Calculated properties

Q: What does CHGNet 0.3.0 (machine-learned potential) give for AlVO4 (F-43m)?
A: The average volume per atom is 21.7 Å³/atom.

Q: What does HSEsol give for β-HgS (F-43m, No. 216) (under uniaxial strain of +1% in the [001] direction)?
A: The average volume per atom is 25.2 Å³/atom.
Experiment gives unstrained HgS (F-43m) a volume of 25.05 Å³/atom (diffraction).

Q: What does rVV10 give for OsO4 (I-42m) (at 4 GPa)?
A: The average volume per atom is 13.4 Å³/atom.
As measured, OsO4 (C2) at ambient pressure has a volume of 16.43 Å³/atom (diffraction).

Task: estimate the LDA result for monoclinic Mg3CdSSeTe2 (Cm, No. 8) (under 4 GPa).
Answer: average volume per atom 26.5 Å³/atom

Task: estimate the PBEsol result for B1 SrO (under uniaxial strain of +0.5% in the [110] direction).
Answer: average volume per atom 16.8 Å³/atom
Experiment gives unstrained SrO (Fm-3m) a volume of 17.19 Å³/atom (298 K, diffraction).

Task: estimate the r2SCAN-L result for orthorhombic LiSi2As3 (Imm2, No. 44).
Answer: average volume per atom 21.5 Å³/atom

Task: estimate the SCAN result for hexagonal MgHf2C (P63/mmc, No. 194).
Answer: average volume per atom 17.9 Å³/atom

Q: What does r2SCAN give for tetragonal Zn4SSe2Te (I-42m, No. 121)?
A: The average volume per atom is 23.2 Å³/atom.

Task: estimate the r2SCAN-L result for rhombohedral MgSnCu3Ag (R3m, No. 160).
Answer: average volume per atom 15.8 Å³/atom

Task: estimate the rev-vdW-DF2 result for AgPbTeF (P4/nmm) (at 1.5 GPa).
Answer: average volume per atom 22.7 Å³/atom

Task: estimate the GFN1-xTB (tight binding) result for orthorhombic B5N3PAs (Imm2, No. 44) (under 8 GPa).
Answer: average volume per atom 8.1 Å³/atom

Task: estimate the PET-OMAD-S (machine-learned potential) result for triclinic ZnAlGaSe3Te (P1, No. 1).
Answer: average volume per atom 25.1 Å³/atom